Calculated properties

Crystal	Space group	Functional	Remark	Formation energy [eV per atom]	expt.
ZrRh2Cu	P4/mmm	PET-OMat-S (machine-learned potential)	-	-0.61	-
Ca₂AlNO₂	Cmc2₁, #36	PBEsol	-	-2.33	-
Na₂SrPbCl₆	R3, #146	r²SCAN	-	-2.09	-
Mg2NiIr	Fm-3m	vdW-DF2	-	-0.46	-
Zr₄CN₃	Pm, #6	r2SCAN+SOC	-	-1.39	-
NaAl₂S₃I	Cm, #8	LDA	doubtful: it includes the strain energy of another functional's geometry	-1.19	-
In₆GaPAs₆	R3m, #160	PET-OMAD-S (machine-learned potential)	-	-0.19	-
Tl₄SbAsBi₂	I-4, #82	HSE06	-	0.13	-
B₇NP₆	R3, #146	PET-OMat-S+D3(BJ) (machine-learned potential)	-	-0.44	-
Sc5InYN7	R3m	PET-OMat-S+D3(BJ) (machine-learned potential)	-	-1.75	-
TiTaMoRu	P4mm, #99	MS0	-	-0.44	-
Cs₃KLi₂P₂	Pm, #6	HSE06	-	-0.37	-
MgBeZnSe₃	P3m1, #156	PBEsol+D3(BJ)	-	-0.78	-
ZnMg3SeS3	Pmm2	PBEsol	-	-1.22	-
MgHfF₆	Fm-3m, #225	SevenNet-l3i5 (machine-learned potential)	-	-3.82	-
HfRuCoAl	F-43m	r²SCAN	-	-0.72	-
MgZn₂Ge₃	Cmmm, #65	PET-OMat-S (machine-learned potential)	doubtful: it relaxed to a cell whose proportions differ from the given one's by over 8%	0.10	-
MgCd₂ZnSe₄	Amm2, #38	r²SCAN	-	-0.95	-
Sc₂Ni₂Si	Immm, #71	r²SCAN	-	-0.73	-
La6N2Se3S	C2	r2SCAN+D4+SOC	doubtful: it includes the strain energy of another functional's geometry	-2.02	-
IrAl	P4/mmm, #123	LDA	-	-0.95	IrAl (Pm-3m): formation enthalpy -185 kJ/mol (give or take 0.018, by direct synthesis calorimetry)
ScAuC₂	Amm2, #38	TM	-	0.33	-
Li₂Cd₂BrCl₅	P1, #1	PBEsol	-	-1.39	-
SrCd₄Se₂S₃	Immm, #71	PET-OMAD-S (machine-learned potential)	-	-0.80	-